Calculated properties

formula, symmetry, functional, result, measured
RbMnO4, I41/a, hybrid DFT (HSE06), theoretical band gap Eg 3.24 eV, -
GdPt, Fm-3m, DFT (PBE), max. atomic moment 6.93 μ_B; net magnetization 0.00 T; spin polarization ratio at the Fermi energy (absolute value) 0.0 %; energy of the lowest non-ferromagnetic order relative to the ferromagnetic state -5 meV per magnetic atom, "GdPt (Pnma): net moment = 3.35 μB/atom (at 4.2 K, from the spontaneous magnetisation)"
hexagonal zinc indium sulfide, P6_3mc, DFT (PBE), theoretical band gap Eg 0.11 eV, "band gap = 2.29 eV (hexagonal layered, powder, UV-Vis diffuse reflectance)"
CsB2F7, P2_12_12, DFT (PBE), formation energy from the elements -2.95 eV atom⁻¹, -
Fe3BeSi3, I4mm, DFT (r2SCAN), theoretical band gap Eg 0.00 eV, -
CoScTaO5, Cmc21, DFT (PBE), theoretical density 5.88 g cm⁻³; energy relative to competing phases 98 meV per atom; energy of cohesion 6.63 eV atom⁻¹, -
lithium orthotellurate, R-3, hybrid DFT (HSE06), theoretical band gap Eg 5.04 eV, -
Cu2ZnSnS4, I-4, hybrid DFT (HSE06), "theoretical smallest direct band-gap energy Eg,dir 1.34 eV", -
EuGe, P2_1/c, DFT (PBE), max. atomic moment 6.79 μ_B; net magnetization 1.57 T; spin polarization ratio at the Fermi energy (absolute value) 96 %; energy of the lowest non-ferromagnetic order relative to the ferromagnetic state 9 meV per magnetic atom, -
BeB7, Cm, DFT (r2SCAN), theoretical density 2.40 g cm⁻³; energy relative to competing phases -52 meV per atom; energy of cohesion 5.98 eV atom⁻¹, -
Ba3FeO5, I422, DFT (r2SCAN), magnetic moment 0.00 μB per atom, -
CeCoZn, P-62m, DFT (PBE), magnetic moment 0.00 μB per atom, -